Simulation summary

GGA-PBEsol gives Ba4Ag2N (010) (P21/m, no. 11) (thickness t = 11.5 Å) (remark: doubtful: the cells may differ in a second way, such as a distortion that only some of them made, so their differences needn't come from the stated change) a DOS within ~0.2 eV of EF of 0.869 states/eV per atom.
GGA-PBEsol gives a neutral Ba vacancy defect (Vac_{Ba}) in BaCoSi (P4/nmm, no. 129) (relative to the pure elements, supercell of 24 atoms) a ΔEf of 2.3 eV.
r²SCAN predicts that a neutral Hf vacancy (site 3 of 3) in a sheet of Hf3ZrS2Se6 (36-atom cell) has a thickness excluding van der Waals radii of 3.356 Å, an average outward breathing displacement of the defect's nearest neighbours of -0.327 Å and a largest displacement of a host atom of 2.177 Å.
GGA-PBEsol gives Pd7CuAs2 (100) (I4/mmm, no. 139) (thickness t = 7.9 Å) a surface energy per unit area of 1.3 J/m^2.
LMBJ predicts that BaCaAl4O8 (Pm, no. 6) has a computed band gap Eg of 6.3 eV.
r²SCAN predicts that VRu2Zn (Fm-3m, no. 225) has a V/N of 13 Å^3/atom.
GGA-PBEsol predicts that ω-Ti (10-11) (thickness t = 11.4 Å) has a surface energy per unit area of 2.2 J/m^2. In experiments on Ti (phase not stated), the mean surface energy is 1.69 J/m² (at melting point).
r²SCAN gives Pb on the In site (Pb_{In}) (6-fold site) in Pd2In3 (P-3m1, no. 164) (doped with 11.1% lead) (remark: doubtful: the k-mesh, or the interpolation on it, may be too coarse) an a of 4.600 Å and a unit-cell edge length c of 5.563 Å.
HSE predicts that a neutral Pd vacancy defect (Vac_{Pd}) (site 1 of 2) in Pd2SnTe3Se3 (Cm, no. 8) (cell size N_atoms = 27) has a DOS within ~0.4 eV of EF of 0.373 states/eV per atom.
GGA-PBEsol gives hcp Y a V/N of 31 Å^3/atom. Measurements on it find a volume of 33.79 Å³/atom (diffraction).
r²SCAN gives a neutral H interstitial in Ta4VCrC4 (R-3m) (40-atom cell) a largest displacement of a host atom of 0.027 Å.
GGA-PBEsol gives the (11-20) surface of SnGeSeTe (R3m) (10.5 Å film) an ionization potential (IP) of 4.5 eV.